DFT results

According to r2SCAN+D4, BaMn2P2 in No. 139 has a spin magnetic moment μ_S on the manganese atom of 3.68 μ_B. In the lab, it shows an ordered moment of 4.2 μB (ThCr2Si2-type tetragonal, powder, for Mn, neutron diffraction). At the r2SCAN meta-GGA level, B2 YIr in Pm-3m shows a heat of formation of -0.88 eV/atom. Experimentally, it has a formation enthalpy of -132 kJ/mol (powder, direct synthesis calorimetry at 1473 K).